{"compound": "Sr3GeO", "space_group": "Pnma", "system": "at 6 GPa", "method": "r2SCAN", "lattice constant a [Å]": 6.909, "b-axis length [Å]": 9.796, "c-axis lattice parameter [Å]": 6.939, "ρ [g/cm³]": 4.971, "mean nearest-neighbor separation [Å]": 2.601, "minimum first-shell coordination distance d_min of Ge [Å]": 3.095, "lab value": "Sr3GeO (Pnma): a = 7.15, b = 10.1, c = 7.13 Å (X-ray diffraction, on the paper's own axes)"}
{"compound": "Pd₃Pt₂Ni₃", "space_group": "#160", "system": "at 4 GPa", "method": "PBEsol", "lattice constant a [Å]": 2.675, "c-axis lattice parameter [Å]": 50.82, "ρ [g/cm³]": 14.01, "mean nearest-neighbor separation [Å]": 2.581, "minimum first-shell coordination distance d_min of Pt [Å]": 2.570, "d_max from Pt to its first coordination shell [Å]": 2.785}
{"compound": "SrPd₂In", "space_group": "#51", "system": "-2% equibiaxial strain in (001)", "method": "r2SCAN", "lattice constant a [Å]": 5.546, "b-axis length [Å]": 4.379, "c-axis lattice parameter [Å]": 7.336, "ρ [g/cm³]": 7.741, "mean nearest-neighbor separation [Å]": 2.778, "minimum first-shell coordination distance d_min of Pd [Å]": 2.678}
{"compound": "SnCd₃STe₃", "space_group": "#156", "system": "-0.8% equibiaxial strain in (11-20)", "method": "HSE06", "lattice constant a [Å]": 4.703, "c-axis lattice parameter [Å]": 13.99, "ρ [g/cm³]": 5.352, "mean nearest-neighbor separation [Å]": 2.762, "minimum first-shell coordination distance d_min of S [Å]": 2.557, "d_max from S to its first coordination shell [Å]": 2.733}